DFT results

silica (SiO<sub>2</sub>) (space group No. 82) / DFT (PBE) / average volume per atom 16.4 Å3/atom [experiment: SiO2 (P3221): volume = 12.56 Å³/atom (diffraction)]
TaCoAgZn (space group No. 99), pressure: 8 GPa / DFT (PBEsol) / average volume per atom 13.6 Å3/atom
ZrTiO4 (space group Pmma), +0.75% uniaxial strain along [010] / PET-MAD-S 1.6+D3(BJ) (machine-learned potential) / average volume per atom 12.8 Å3/atom
Mn<sub>2</sub>SiTeO<sub>7</sub> (space group No. 8), -1.6% biaxial strain parallel to (001) / DFT (PBEsol) / average volume per atom 11.6 Å3/atom
ordered Hf<sub>0.5</sub>Ti<sub>0.5</sub>GeO<sub>4</sub> (space group No. 25) / DFT (PBEsol) / average volume per atom 11.1 Å3/atom
ordered Hf<sub>0.375</sub>Zr<sub>0.625</sub>N (space group No. 156) / MACE-MPA-0 (machine-learned potential) / average volume per atom 12.0 Å3/atom
CdVO3 (space group Cmcm), started as Cmc21 / DFT-LDA / average volume per atom 15.7 Å3/atom [experiment: CdVO3 (Pnma): volume = 13.39 Å³/atom (diffraction)]
RuFeAl2 (space group P4/mmm), at 2 GPa / SevenNet-0 (machine-learned potential) / average volume per atom 12.7 Å3/atom
TlInZr<sub>2</sub>O<sub>6</sub> (space group No. 38) / DFT (PBEsol) / average volume per atom 19.9 Å3/atom
Pt3Cd3Sn2 (space group Pm), -1% biaxial strain in the (001) plane / DFT (PBEsol) / average volume per atom 19.1 Å3/atom
IrCo<sub>5</sub> (space group No. 12) / DFT (PBEsol) / average volume per atom 11.1 Å3/atom
YSc<sub>4</sub>GaN<sub>6</sub> (space group No. 65), -1.6% biaxial strain parallel to (010) / PET-MAD-S 1.6 (machine-learned potential) / average volume per atom 11.4 Å3/atom
WGeSi (space group No. 107) / CHGNet 0.3.0 (machine-learned potential) / average volume per atom 14.7 Å3/atom
double perovskite cesium silver indium bromide, pressure: 6 GPa / DFT (PBE) / average volume per atom 30.0 Å3/atom
rock-salt zirconium nitride / r2SCAN+rVV10 / average volume per atom 12.0 Å3/atom [experiment: volume = 11.99 Å³/atom (diffraction)]
barium peroxide (BaO<sub>2</sub>) (space group No. 62), pressure: 1.5 GPa / DFT (PBE) / average volume per atom 16.8 Å3/atom [experiment: BaO2 (I4/mmm) at ambient pressure: volume = 16.33 Å³/atom (diffraction)]
WNb<sub>3</sub>S<sub>7</sub>Se (space group No. 156) / GFN1-xTB (tight binding) / average volume per atom 16.6 Å3/atom
MnCoW<sub>2</sub>O<sub>8</sub> (space group No. 3), [001] axis strained uniaxially by -1.5% / DFT (PBEsol) / average volume per atom 10.8 Å3/atom
cubic BaTiO3 (space group Pm-3m), +0.8% biaxial strain in the (110) plane / DFT (PBE) / average volume per atom 13.1 Å3/atom [experiment: unstrained BaTiO3 (Pm-3m): volume = 13.61 Å³/atom (diffraction)]
ordered Hf<sub>1.5</sub>Ti<sub>0.5</sub>NbN<sub>3</sub> (space group No. 164), +0.75% biaxial strain parallel to (0001) / DFT (PBEsol) / average volume per atom 10.8 Å3/atom
Ti3SiS8 (space group C2/m) / GFN1-xTB (tight binding) / average volume per atom 16.8 Å3/atom
PbH<sub>2</sub>GeO<sub>4</sub> (space group No. 122), pressure: 6 GPa / PET-OMAD-S (machine-learned potential) / average volume per atom 10.9 Å3/atom
Ga2CO (space group P3m1), at 2.5 GPa / DFT (PBEsol) / average volume per atom 12.3 Å3/atom
ordered Mg<sub>0.5</sub>Hg<sub>0.5</sub>S (space group No. 160), [11-20] axis strained uniaxially by -2.4% / PBE+D3 / average volume per atom 24.2 Å3/atom